Within HISS, CoPtNi2Si4 [No. 107] (+1.2% (001) biaxial strain) is found to have a calculated band gap Eg of 0.00 eV.
bismuth oxyselenide [No. 139] was studied in r2SCAN, where its lattice parameter a equals 3.896 Å, its c-axis length equals 12.29 Å, its crystal density equals 9.416 g/cm^3 and its mean NN distance equals 2.516 Å. Experimentally, Bi2O2Se (I4/mmm) has a = 3.88, c = 12.16 Å (tetragonal layered).